Simulation summary

NaLiY2F8 (space group Cmcm) by r2SCAN, of the electrons alone, at long wavelengths -> Δn 0.002, index of refraction 1.488
NaLiSr2H6 (space group Fm-3m) by r2SCAN+rVV10 -> volume 12 Å3/atom
KGaSe2 (space group I4/mcm) by HSE06, on the structure from r2SCAN+rVV10, of the electrons alone, at long wavelengths -> n (HSE06) 2.257, birefringence Δn calculated with HSE06 0.314
AgCuGa2Se4 (space group I-4) by DFT (r2SCAN) -> net magnetic moment μ 0.0 μB per atom
ThTe (space group Pm-3m) by DFT (PBEsol) -> volume 27 Å3/atom [measured: volume = 28.27 Å³/atom (diffraction)]
KSn3As3 (space group Pnma) by hybrid DFT (HSE06) -> calculated E_gap 0.9 eV
NaCoO2 (space group P63/mmc), temperature: 300 by Boltzmann equation in PET-OMat, on a structure that the potential relaxed and DFT didn't -> average lattice thermal conductivity at 300 K from the Boltzmann transport equation with a machine-learned potential 25.28 W/(m·K), MLIP-BTE lattice thermal conductivity κ_L in the best-conducting direction at 300 K 33.73 W/(m·K), smallest eigenvalue of κ_lat (ML potential, phonon BTE, T = 300 K) 8.37 W/(m·K), κ_L,max/κ_L,min at 300 K (MLIP, BTE) 4.03, isotopically pure mean κ_L at 300 K (MLIP, BTE) 25.30 W/(m·K), mean relative phonon linewidth at 300 K (BTE, machine-learning potential) 1.1 % [measured: NaCoO2 (R-3m): thermal conductivity = 37 W/(m K) (in the basal plane, 300 K)]
BaYO(BO3) (space group P-6) by DFT (r2SCAN) -> ΔH_f -3.3 eV per atom